Calculated properties

Formula	Symmetry	System	Theory	Remark	Result	lab value
Cd3ZnS2Te2	P3m1	-	PBEsol	-	bulk modulus K 52 GPa	-
GeRu3Si2Zr3	P-62c, no. 190	-	PET-OMAD-S (machine-learned potential)	-	E_form -1.0 eV/atom	-
Ag2SeSiTe3Zn	Cm, no. 8	-	HSE06	-	theoretical minimum direct energy gap 0.976 eV	-
Rh-Ni-Fe compound Rh4NiFe5	P3m1, no. 156	-	PBEsol	-	mean atomic volume 12 A^3/atom	-
chalcopyrite zinc tin arsenide	-	ε_biax = -0.75% in the (001) plane	HSE06	-	mean atomic volume 25 A^3/atom	unstrained ZnSnAs2 (I-42d): volume = 25.04 Å³/atom (diffraction)
HfK2O6Po	Fm-3m, no. 225	-	DSH	-	theoretical energy gap 3.1 eV	-
ScBiS3	P-1	P-1 order with 58% unlike pairs	PBEsol	-	mean atomic volume 24 A^3/atom	-
Mn-Ni-Co-Pt compound MnNi3Co3Pt	P4mm, no. 99	-	TM	doubtful: it includes the strain energy of another functional's geometry	E_form -0.1 eV/atom	-